Simulation summary

formula, space group, case, functional, remark, volume [Å³ per atom], measured
CuNi2Ca2, Immm, -, r²SCAN, -, 18.2, -
SnGe7, P-4m2, -, GGA-PBEsol, -, 24.3, -
Sc3IrZn2, I4/mmm, I4/mmm order with 67% unlike pairs, r²SCAN, -, 17.7, -
C18H10Cl2O2S2, P-1, [100] axis strained uniaxially by -3.6%, r2SCAN+D3(BJ), -, 10.8, "unstrained C18H10Cl2O2S2 (P-1): volume 11.20 Å³/atom (130 K, diffraction)"
C22H18B2, P2_1/c, -, PET-OMat-S+D3(BJ) (machine-learned potential), doubtful: it relaxed to a cell whose proportions differ from the given one's by over 8%, 8.8, "volume 9.31 Å³/atom (108 K, diffraction)"
MgGeO3, R3, -2.4% biaxial strain parallel to (0001), PET-OMAD-S+D3(BJ) (machine-learned potential), -, 9.2, "unstrained MgGeO3 (C2/c): volume 10.88 Å³/atom (293 K, diffraction)"
PuGe3, Pm-3m, -, PET-OMat-S (machine-learned potential), not the ground state, 17.8, -
RuGeO4, Cmmm, -, r²SCAN, -, 10.0, -
V2ZrC2, Immm, -, r2SCAN-L, -, 12.4, -
Cd2SSe, R-3m, -, PBEsol+D3, -, 20.8, -
Ti3HfSi2C6, P3m1, [11-20] axis strained uniaxially by +2.4%, GGA-PBEsol, -, 12.6, -
W3NbS3Se5, P3m1, -2% biaxial strain parallel to (0001), rev-vdW-DF2, -, 19.2, -
GaNi2PtSc4, R-3m, -, vdW-DF2, -, 18.1, -
GaZn2AlNi3, C2/m, -, PET-OMAD-S (machine-learned potential), -, 12.9, -
Mn3Pt2Pd5, P4/mmm, -, optPBE-vdW, -, 15.3, -
Al3Pd2Hf3, P-62m, [1-100] axis strained uniaxially by -2%, HSE12s, -, 18.2, -